Computed values

1. LiAsSe2 [P21/c]: r²SCAN+rVV10 E_f -0.63 eV atom⁻¹
2. 2H-WS2 [P63/mmc, No. 194]: r²SCAN+rVV10, at 300 K with vibrations equilibrium volume at room temperature (r2SCAN + phonons) 18.47 Å^3/atom [observed: volume 17.68 Å³/atom (diffraction)]
3. InSn4Sb7 [P-3m1]: r²SCAN+rVV10, from the optical spectrum conduction-electron plasma energy 6.95 eV
4. tetragonal PrPd4Te2 [P42/mnm, No. 136]: isotropic Eliashberg theory in r²SCAN r2SCAN-based critical temperature within the isotropic Migdal–Eliashberg formalism 1.3 K
5. Cs2Au [I4/mmm], (103) surface: r²SCAN+rVV10 (remark: perhaps lowered by a distortion) specific surface energy 0.17 J/m²
6. hexagonal Ge2MoN4 [P63/mmc, No. 194]: HSE06 theoretical E_g^dir 2.04 eV
7. monoclinic Ag2CdGeTe4 [Pc, No. 7]: r2SCAN shear modulus of elasticity 14 GPa, Young's modulus 38 GPa
8. trigonal GeAs [P-3m1, No. 164]: HSE06 theoretical energy gap 0.24 eV [observed: GeAs (monoclinic layered, C2/m): band gap 0.8 eV (single crystal, 77 K, scanning tunnelling spectroscopy)]